| crystal | space group | case | functional | remark | volume [Å^3/atom] | experiment |
|---|---|---|---|---|---|---|
| CdMnZnSe₃ | Imm2, no. 44 | - | PET-OMat-S (machine-learned potential) | not the ground state | 26.3 | - |
| ordered Hf₀.₅Zr₀.₅NbO₄ | Amm2, no. 38 | biaxially strained by -1% in the (001) plane | PET-MAD-S 1.6 (machine-learned potential) | - | 10.7 | - |
| TiCO₄ | P6₃mc, no. 186 | - | MACE-MPA-0+D3(BJ) (machine-learned potential) | - | 16.3 | - |
| Ni₃Fe | R3̄m, no. 166 | biaxially strained by -1% in the (0001) plane | PBEsol | - | 10.4 | unstrained Ni3Fe (Pm-3m): volume = 11.14 Å³/atom (diffraction) |
| wurtzite magnesium oxide | P6₃mc, no. 186 | under uniaxial strain of +2.4% in the [0001] direction | PBE+D3(BJ) | - | 11.9 | unstrained MgO (Fm-3m): volume = 9.34 Å³/atom (300 K, diffraction) |
| AgCd | Pm-3m | - | PBE+D3 | - | 18.9 | volume = 18.46 Å³/atom (diffraction) |
| IrNi₃Si₈ | Cmmm, no. 65 | - | SevenNet-0 (machine-learned potential) | - | 13.9 | - |
| NaPSeTe | P3m1, no. 156 | - | MACE-MPA-0 (machine-learned potential) | - | 31.4 | - |